First-principles data

| Formula | Space group | Case | Functional | Cell volume per atom [Å^3/atom] | experiment |
|---|---|---|---|---|---|
| monoclinic zirconia | - | at 12 GPa | rigid-ion Morse (force field) | 11.1 | ZrO2 (P21/c) at ambient pressure: volume 11.73 Å³/atom (298 K, diffraction) |
| trigonal ordered Mg0.5Zn0.5O | No. 156 | - | rigid-ion Morse (force field) | 11.8 | - |
| monoclinic In2Ga3AlAs6 | No. 8 | +0.5% biaxial strain in the (001) plane | DFT-PBEsol | 24.6 | - |
| orthorhombic ordered Hf0.5Zr0.5O2 | No. 65 | at 4 GPa | DFT (LDA) | 12.0 | - |
| orthorhombic ordered Sn0.4Si0.1Ge0.5 | No. 44 | +1.5% uniaxial strain along [010] | DFT-PBE | 28.6 | - |
| orthorhombic ordered Ge0.5Si0.5O2 | No. 65 | -1% uniaxial strain along [100] | rigid-ion Morse (force field) | 8.8 | - |
| rhombohedral Li2CdSnGa2 | No. 160 | - | DFT-PBE | 22.1 | - |
| tetragonal YScAl2O6 | No. 121 | - | SevenNet-l3i5 (machine-learned potential) | 10.0 | - |
| monoclinic BiSbTe3 | No. 8 | - | DFT (LDA) | 31.8 | - |
| tetragonal CZTSe | No. 121 | at 8 GPa | DFT-r2SCAN | 21.0 | Cu2ZnSnSe4 (I-42m) at ambient pressure: volume 22.93 Å³/atom (diffraction) |
| rhombohedral In4GaAs2Sb3 | No. 160 | +1% biaxial strain in the (001) plane | PET-OMat-S (machine-learned potential) | 33.1 | - |
| cubic PtNiSi | No. 216 | - | DFT-PBEsol | 13.7 | - |
| Ba2SnPbO6 | P4/mmm | P4/mmm order with 67% unlike pairs | DFT-r2SCAN | 15.0 | - |
| tetragonal InGa2PSb2 | No. 119 | - | DFT (LDA) | 26.7 | - |
| tetragonal InRuSn4 | No. 140 | - | DFT-r2SCAN | 23.2 | - |
| orthorhombic ordered NbAs0.5P0.5 | No. 44 | +0.5% uniaxial strain along [100] | DFT-PBE | 16.9 | - |
| orthorhombic ordered Hf0.25Ti0.75O2 | No. 65 | - | DFT-PBE | 11.2 | - |
| Pb2HfTiO6 | R3m | - | PBEsol+U | 13.1 | - |
| cubic LaBiAl2O6 | No. 225 | - | DFT-PBEsol | 10.7 | - |
| orthorhombic ordered Si0.5Sn0.5 | No. 44 | -1.2% biaxial strain in the (001) plane | MACE-MPA-0 (machine-learned potential) | 27.0 | - |
| hexagonal CuIn2GeO6 | No. 187 | - | DFT-PBEsol | 11.7 | - |
| tetragonal YSc2AlN4 | No. 119 | - | PET-MAD-S 1.6 (machine-learned potential) | 11.6 | - |
| orthorhombic HfGeZr2S8 | No. 21 | - | PET-MAD-S 1.6 (machine-learned potential) | 23.4 | - |
| monoclinic AlBN2 | No. 8 | - | PET-OMat-S (machine-learned potential) | 8.8 | - |